DFT results

WAg (space group Cmmm) was studied in optB88-vdW, where its E_form equals 0.68 eV/atom. Li₂PbSrH₆ (space group P4/mmm) was studied in PET-OMat-S (machine-learned potential), where its E_form equals -0.20 eV/atom. Within DFT-PBE, AuZn₃ (space group Pm3̄m) is found to have an E_form of -0.11 eV/atom. When AuZn3 (Pm-3n) is measured, the formation enthalpy is -93.8 kJ/mol (298 K). Within DFT-PBEsol, cubic K₂SiF₆ is found to have an E_form of -3.19 eV/atom. In experiments on K2SiF6 (Fm-3m), the formation enthalpy is -2956 kJ/mol (298.15 K, National Bureau of Standards evaluated thermochemical data). HfTa3C2N2 (space group P3m1) was studied in DFT-PBEsol (remark: doubtful: it includes the strain energy of another functional's geometry), where its E_form equals -0.74 eV/atom. Within DFT-PBE, SrMn₉P₅ (space group P6₃/mmc) is found to have an E_form of -0.52 eV/atom. Within DFT-PBE, HfSnSe₄ (space group Cmmm) is found to have an E_form of -0.66 eV/atom. Co5PdO8 (space group R-3m) was studied in PBE+U, where its E_form equals -1.24 eV/atom. Ba₂SnTiO₆ (space group Fm3̄m) was studied in DFT (LDA) (remark: doubtful: it includes the strain energy of another functional's geometry), where its E_form equals -3.01 eV/atom. ordered Mg₀.₅Cd₀.₅Se (space group R3m) was studied in PET-MAD-S 1.6 (machine-learned potential), where its E_form equals -1.12 eV/atom. wurtzite LiBr was studied in PET-OMAD-S+D3(BJ) (machine-learned potential), where its E_form equals -1.74 eV/atom. Experimentally, LiBr (NaCl type, Fm-3m) has a formation enthalpy of -83.9 kcal/mol (298 K). Within DFT-PBE, LiAuB2C2 (space group P-3m1) is found to have an E_form of -0.01 eV/atom. B2 PdMn was studied in MACE-MPA-0 (machine-learned potential), where its E_form equals -0.24 eV/atom. TiCo₂Al (space group P4/mmm) was studied in DFT-r2SCAN, where its E_form equals -0.52 eV/atom. Experiment gives TiCo2Al (Fm-3m) a formation enthalpy of -220 kJ/mol (powder, 298 K, high-temperature direct synthesis calorimetry). Within PBE+U, EuNi₄B (space group P6/mmm) is found to have an E_form of -0.25 eV/atom. AlPN2 (space group P-6m2) was studied in DFT (LDA), where its E_form equals -0.26 eV/atom. Ta₂NbRu₃ (space group P4/mmm) was studied in BLYP (remark: doubtful: it includes the strain energy of another functional's geometry), where its E_form equals -0.25 eV/atom. Within optB88-vdW, NbSn₄S₈Se₂ (space group P3m1) (remark: doubtful: it includes the strain energy of another functional's geometry) is found to have an E_form of -0.52 eV/atom. Within PET-OMat-S (machine-learned potential), Al₅BP₆ (space group Cm) is found to have an E_form of -0.50 eV/atom. Within DFT (LDA), ordered Sn₀.₁Si₀.₄Ge₀.₅ (space group Cm) (remark: doubtful: it includes the strain energy of another functional's geometry) is found to have an E_form of 0.04 eV/atom. Within MACE-MPA-0 (machine-learned potential), SrCaTi₂O₆ (space group P4/mmm) is found to have an E_form of -3.26 eV/atom. Nb₂TaPdSi₄ (space group Pm) was studied in rev-vdW-DF2, where its E_form equals -0.36 eV/atom. NbWMo₂S₈ (space group Pmm2) was studied in PBE+D3(BJ), where its E_form equals -1.03 eV/atom. Mo₂PtCo (space group P3m1) was studied in DFT-PBEsol, where its E_form equals 0.09 eV/atom. Within PBE+D3(BJ), NbSnS4 (space group P-3m1) is found to have an E_form of -0.78 eV/atom. Within DFT-PBEsol, HfTiO₂S₂ (space group Cmmm) is found to have an E_form of -2.16 eV/atom. Sn2Ge5Si (space group P3m1) was studied in DFT-r2SCAN, where its E_form equals 0.09 eV/atom. Within vdW-DF, ordered InSe₀.₅S₀.₅ (space group P3̄m1) (remark: doubtful: it includes the strain energy of another functional's geometry) is found to have an E_form of -0.57 eV/atom. LaTaN₂O (space group Fmmm) was studied in DFT-PBEsol, where its E_form equals -2.08 eV/atom. Ir₂Sb (space group Fm3̄m) was studied in AM05, where its E_form equals 0.23 eV/atom. NaSbSSe (space group R3m) was studied in PET-OMAD-S+D3(BJ) (machine-learned potential), where its E_form equals -0.71 eV/atom. Within MACE-MPA-0 (machine-learned potential), In2CS (space group P3m1) is found to have an E_form of 0.29 eV/atom.